Simulation summary

Q: What does HSE06 give for Ca3CoO (Pm-3m) (spins 120° spiral)?
A: The largest spin moment on one atom is 2.055 μB.

Q: What does HSE06+BSE give for Pb2Hf2ZrO8 (lead hafnium zirconium oxide) (C2/m) (at 10 GPa)?
A: The reflectance at 589 nm is 16.54 % and the refractive index at 589 nm is 2.371.

Task: estimate the HSE06 result for GdLu5N6 (gadolinium lutetium nitride) (C2/m).
Answer: hole mass (harmonic mean over directions) 0.311 m_e and largest spin moment on one atom 6.953 μB

Task: estimate the PBEsol result for the Co-Pt-Cu-Al compound CoPtCuAl3 (Cmmm).
Answer: density of states within about 0.4 eV of the Fermi level 0.408 states/eV per atom

Task: estimate the HSE06 result for Ca2Si3O8 (C2/m) (+1% biaxial strain in the (001) plane, other dimensions held).
Answer: mean distance to the nearest neighbour 1.839 Å, shortest distance from Ca to its first shell of neighbours 2.262 Å and longest distance from Ca to its first shell of neighbours 2.494 Å

Q: What does HSE12 give for Ta3SBr7 (Cm) (+3% uniaxial strain along [010], other dimensions held)?
A: The calculated smallest direct gap is 1.873 eV and the median energy of the optical transitions is 6.867 eV.

Q: What does TPSS give for Nb2MoRu (P4/mmm) (remark: doubtful)?
A: The mean Fermi velocity is 3.810 10⁵ m/s.

Task: estimate the MACE-MPA-0 (machine-learned potential) result for Sc3ZnO (scandium zinc oxide) (Cmcm).
Answer: lowest optical phonon at the zone centre (negative if imaginary) 98.42 cm⁻¹

Task: estimate the LDA result for C9H7N3OS (P-1) (remark: doubtful).
Answer: hole mass (harmonic mean over directions) 4.758 m_e

Q: What does r2SCAN-L give for the Mn-Fe-Ga compound Mn3Fe3Ga2 (Pmmm)?
A: The net moment is 1.50 μB per atom.

Experiment gives Co (P63/mmc) a saturation moment per atom of 1.715 μB (hcp, 0 K).
Q: What does HSE06 give for hcp Co (remark: doubtful: the run may have ended in a false, metastable or unconverged electronic or spin state)?
A: The net moment is 1.91 μB per atom.

In the lab, FeCoRuGe (F-43m) shows a saturation moment per atom of 1.25 μB (5 K, isothermal magnetisation).
Q: What does PBEsol give for FeCoRuGe (R3m)?
A: The net moment is 1.13 μB per atom.

Task: estimate the PBEsol result for YAu3O6 (yttrium gold oxide) (C2/m).
Answer: mean electron mass 2.82 electron masses

Task: estimate the HSE06 result for Sn4GaS8 (tin gallium sulfide) (F-43m).
Answer: Poisson's ratio (Hill average) 0.408, longitudinal speed of sound in a polycrystal 3.684 km/s, transverse speed of sound in a polycrystal 1.452 km/s and elastic Debye temperature 170.7 K

Task: estimate the PBEsol result for the Co-Pd-Pt-Ni compound Co3PdPtNi3 (Fmmm).
Answer: net moment 1.03 μB per atom

Q: What does r²SCAN give for the Hf-Co-Ni compound Hf2Co3Ni4 (C2/m)?
A: The density of states within about 0.2 eV of the Fermi level is 0.723 states/eV per atom, the spin polarisation near the Fermi level is -29.72 % and the largest spin moment on one atom is 1.484 μB.

Task: estimate the PBEsol result for Rh3NiGa2 (P-3m1) (-3% uniaxial strain along [1-100]).
Answer: volume 12.9 Å³ per atom

Q: What does r²SCAN give for CaFeO2 (P4/mmm)?
A: The net moment is 0.89 μB per atom.

Task: estimate the CHGNet 0.3.0 (machine-learned potential) result for Cd3HgSe4 (cadmium mercury selenide) (Amm2).
Answer: volume 30.1 Å³ per atom

Task: estimate the AM05 result for the Lu-Ag-Pb compound LuAgPb (P6_3mc).
Answer: calculated band gap 0.00 eV

Q: What does HSE06 give for AuZn2Ag (P4/mmm) (remark: doubtful: it includes the strain energy of another functional's geometry)?
A: The energy of formation is -0.16 eV per atom.

Task: estimate the LDA result for MoCoGaC (molybdenum cobalt gallium carbide) (P-6m2) (remark: doubtful: it includes the strain energy of another functional's geometry).
Answer: energy relative to the P-3m1 structure 11.68 meV/atom

Q: What does SG4 give for the Sr-Al-In compound Sr3Al2In4 (C2/m)?
A: The density of states within about 0.2 eV of the Fermi level is 0.404 states/eV per atom.

Task: estimate the r²SCAN result for SnCu2SiH12 (P-1).
Answer: density of states within about 0.4 eV of the Fermi level 0.122 states/eV per atom